Calculated properties

Task: estimate the r2SCAN result for orthorhombic perovskite barium hafnium sulfide (300 K).
Answer: median free path of the heat carriers 8.7 nm, median group velocity of heat-carrying phonons 2.4 km/s and median phonon lifetime (heat-carrying modes) 3.8 ps

Q: What does r2SCAN and r2SCAN+rVV10 give for Tl4O3 in P21/m?
A: The low-frequency dielectric constant is 36.7.

Task: estimate the r2SCAN result for grossite CA2.
Answer: c_v at 298 K 0.762 J/(g K)

Q: What does r2SCAN give for Ag3MoO3F3 in R3, No. 146?
A: The upper bound on the polarization switching barrier is 317 meV atom⁻¹, the upper limit on the intrinsic ferroelectric switching field E_sw is 81.3 MV/cm and the E_nonpolar − E_polar is 317 meV atom⁻¹.

Task: estimate the HSE06 with spin–orbit coupling result for conduction-band electrons in HfAuGa in P-6m2, No. 187.
Answer: highest power factor normalised by the relaxation time at room temperature 2.6 ×10¹⁰ W/(m K² s), highest power factor normalised by the relaxation time at 600 K 5.2 ×10¹⁰ W/(m K² s) and highest power factor normalised by the relaxation time at 900 K 5.6 ×10¹⁰ W/(m K² s)

Task: estimate the r2SCAN+rVV10 result for Ga2TeS4 in I4/m, No. 87 (300 K).
Answer: lattice thermal conductivity κ_L in the a direction 5.6 W/m-K, lattice thermal conductivity along the b axis 5.6 W/m-K and LTC along the c-axis 8.2 W/m-K

Q: What does r2SCAN+rVV10 give for BaMo3Te3 in P63/m, No. 176?
A: The density of states at the Fermi level with spin-orbit coupling is 0.42 per eV per atom.

Task: estimate the r2SCAN result for LaAl in Cmcm.
Answer: plasma energy ħω_p along a 1.9 eV, plasma energy ħω_p in the b direction 2.5 eV and Drude plasma energy ħω_p in the c direction 3.0 eV

Q: What does r2SCAN+U give for CoCrWO6 in P42nm, No. 102?
A: The square root of the c-axis mean-square displacement (MSD) of Co at 298 K is 0.047 Å, the square root of the mean-square displacement (MSD) of Co along an axis normal to c at 298 K is 0.051 Å, the square root of the c-axis mean-square displacement (MSD) of Cr at 298 K is 0.049 Å, the square root of the mean-square displacement (MSD) of Cr along an axis normal to c at 298 K is 0.055 Å, the square root of the c-axis mean-square displacement (MSD) of W at 298 K is 0.046 Å and the square root of the mean-square displacement (MSD) of W along an axis normal to c at 298 K is 0.051 Å.

Task: estimate the r2SCAN result for chalcopyrite BeSnP2.
Answer: Fröhlich coupling constant α_h 0.19 and electron Fröhlich coupling constant 0.21

Q: What does r2SCAN+U give for Sr2FeMoO6 in C2/m?
A: The volume per atom is 12.3 Å^3/atom.
Measurements on Sr2FeMoO6 (I4/mmm) find a volume of 12.28 Å³/atom (diffraction).

Q: What does r2SCAN and PBEsol+U give for GaCr3TiSe8 in R3m, No. 160?
A: The band center of the strongest IR absorption is 253 cm-1, the absolute infrared intensity of the most intense band is 1174 km/mol, the sum of IR intensities is 2420 km/mol and the highest infrared-active longitudinal optical mode frequency is 326 cm-1.

Q: What does r2SCAN+rVV10 give for trichloroborane in P63/m, No. 176?
A: The 1D u_rms(B) at 298 K is 0.186 Å and the 1D u_rms(Cl) at 298 K is 0.223 Å.

Q: What does r2SCAN give for PbTiO4 in I41md, No. 109?
A: The refractive index n_⊥ for polarisation normal to c is 2.489 and the refractive index n_c (E ∥ c) is 2.737.

Task: estimate the r2SCAN result for SrWON2 in Pmc21 (remark: has imaginary modes; without LO-TO splitting).
Answer: top zone-centre optical mode 1026 cm-1

Task: estimate the r2SCAN result for CuCrZrS4 in Cm, No. 8 (300 K).
Answer: median free path of the heat carriers 57 nm, median group velocity of heat-carrying phonons 2.8 km/s and median phonon lifetime (heat-carrying modes) 20 ps

Q: What does r2SCAN+rVV10 and r2SCAN give for Mg3Te2Se in Cc, No. 9?
A: The second-order elastic constant C46 is -6.0 GPa.

Q: What does r2SCAN give for CuMnIn4S8 in R3m (at 600 K)?
A: The cutoff frequency for 50% of the phonon heat transport is 36 cm-1 and the cutoff frequency for 90% of the phonon heat transport is 95 cm-1.

Q: What does r2SCAN give for CuPt-ordered Ga2AsP in R3m (at 300 K)?
A: The lattice thermal conductivity κ_L in the a direction is 43 W/m-K, the lattice thermal conductivity along the b axis is 43 W/m-K and the LTC along the c-axis is 39 W/m-K.
As measured, GaP0.5As0.5 (alloy, F-43m) has a thermal conductivity of 0.14 W/(cm K) (polycrystal, 273 K, Te-, Se- or Si-doped, n = 2-4e18 cm-3).

Q: What does r2SCAN and r2SCAN+rVV10 give for NbSe2Cl2 in P-1, No. 2?
A: The highest infrared-active longitudinal optical mode frequency is 355 cm-1.

Task: estimate the r2SCAN+rVV10 result for Ba2SiTe2S2 in P21/m, No. 11.
Answer: c_v at 298 K 0.259 J/(g K)

Q: What does r2SCAN+U and HSE06 give for NiPtF6 in P-31c?
A: The band center of the strongest IR absorption is 547 cm-1, the absolute infrared intensity of the most intense band is 807 km/mol, the sum of IR intensities is 1832 km/mol and the highest infrared-active longitudinal optical mode frequency is 644 cm-1.

Q: What does r2SCAN give for Y2In in P63/mmc, No. 194?
A: The phonon cut-off frequency ν_max is 180 cm-1, the average phonon wavenumber is 108 cm-1, the θ_D (from mean phonon frequency) is 208 K, the width of the widest forbidden frequency range between phonon bands is 0 cm-1, the zero-point energy is 20.1 meV atom⁻¹ and the c_v at 298 K is 0.249 J/(g K).

Task: estimate the r2SCAN with spin–orbit coupling result for Cd2ZnO3 in Imm2 (remark: The undoped crystal's own electrons and holes change the coefficient by 10 μV/K or more up to 10¹⁸ per cm³ at 300 K, up to 10²⁰ at 600 K and up to 10²⁰ at 900 K, and the second set's often at heavier doping and lower temperature too. Those values, of which some even have their sign reversed, hang on the gap, and on giving electrons and holes the same relaxation time. r2SCAN usually makes a gap too narrow. HSE06 gives these bands a gap of 1.25 eV).
Answer: intrinsic σ/τ along c at room temperature 0.033 ×10¹⁸ per Ω m s, intrinsic σ/τ along c at 600 K 0.63 ×10¹⁸ per Ω m s and intrinsic σ/τ along c at 900 K 2.0 ×10¹⁸ per Ω m s